SrSi2-type barium silicide, pressurized to 3 GPa by HSE06 => mean atomic volume 24.0 A^3/atom [observed: BaSi2 (P-3m1) at ambient pressure: volume = 25.20 Å³/atom (diffraction)]
CaRh3Ge2 (space group P6/mmm), -2% uniaxial strain along [0001] by OFR2 => mean atomic volume 16.8 A^3/atom
Al₇PSb₆ (space group I4̄m2) by r2SCAN => mean atomic volume 28.1 A^3/atom
Hg8Se3Te5 (space group P3m1) by Stillinger-Weber (force field) => mean atomic volume 31.5 A^3/atom
NaLiCuF6 (space group P-31c) by r2SCAN => mean atomic volume 11.6 A^3/atom
Au₇Ni₂ (space group P3̄1m), -1.5% uniaxial strain parallel to [11̄00] by HSE06 => mean atomic volume 16.1 A^3/atom
NaLiRaSnSe₄ (space group I4̄), biaxially strained by -2.4% in the (001) plane by PBEsol => mean atomic volume 27.9 A^3/atom
Ti₅S₂Se₈ (space group C2/m) by rev-vdW-DF2 => mean atomic volume 21.0 A^3/atom
In₃BiTe₂ (space group I4/mmm) by PBEsol => mean atomic volume 29.2 A^3/atom
Zr₆CN₄O (space group C2), biaxially strained by -1.5% in the (001) plane by PET-OMat-S (machine-learned potential) => mean atomic volume 12.1 A^3/atom
Ag₂SnSe₃ (space group Cmc2₁) by PBEsol => mean atomic volume 27.0 A^3/atom
Ti₂Tl₃ (space group Fdd2) by r2SCAN => mean atomic volume 21.5 A^3/atom